Calculated properties

Calculations on TeZn (F-43m) with r2SCAN+rVV10 yield a computed bandgap including spin-orbit coupling of 1.56 eV. In the lab, TeZn (F-43m) shows a band gap of 2.26 eV (298 K). Calculations on GaSb (F-43m) with dielectric-dependent hybrid r2SCAN yield a computed bandgap including spin-orbit coupling of 0.60 eV. As measured, it has a band gap of 0.72 eV (sphalerite, at Γ). Calculations on GaInP2 (P-4m2) with HSE yield a computed bandgap including spin-orbit coupling of 1.80 eV. Experiment gives Ga0.5In0.5P (alloy, F-43m) a band gap of 1.9 eV (298 K, direct, random alloy (disordered Ga/In)). Calculations on AsGa (F-43m) with dielectric-dependent hybrid r2SCAN yield a computed bandgap including spin-orbit coupling of 1.38 eV. In the lab, it shows a band gap of 1.42 eV (300 K, bulk). Calculations on CuInS2 (I-42d) with r2SCAN+rVV10 yield a computed bandgap including spin-orbit coupling of 0.33 eV. Experiment gives it a band gap of 1.53 eV (chalcopyrite, single crystal, 300 K, spectroscopic ellipsometry). With HSE, we obtain for CuGaSe2 (I-42d) a computed bandgap including spin-orbit coupling of 1.38 eV. Measurements on it find a band gap of 1.68 eV (chalcopyrite). Calculations on GeN2Zn (Pna21) with dielectric-dependent hybrid r2SCAN yield a computed bandgap including spin-orbit coupling of 3.76 eV. In experiments on GeN2Zn (beta-NaFeO2-type orthorhombic, Pna21), the band gap is 3.4 eV (powder, UV-vis diffuse reflectance). With HSE, we obtain for SZn (F-43m) a computed bandgap including spin-orbit coupling of 3.41 eV. Measurements on it find a band gap of 3.54 eV (sphalerite, 298 K). Calculations on As2GeZn (I-42d) with r2SCAN+rVV10 yield a computed bandgap including spin-orbit coupling of 0.57 eV. Experimentally, As2GeZn (I-42d) has a band gap of 1.15 eV (chalcopyrite, 300 K). Calculations on GaP (F-43m) with HSE yield a computed bandgap including spin-orbit coupling of 2.22 eV. In the lab, it shows a band gap of 2.3 eV (zinc-blende, indirect). Calculations on GaLaO3 (Pnma) with dielectric-dependent hybrid r2SCAN yield a computed bandgap including spin-orbit coupling of 6.47 eV. Measurements on it find a band gap of 4.4 eV. With HSE, we obtain for As2GeMg (I-42d) a computed bandgap including spin-orbit coupling of 1.53 eV.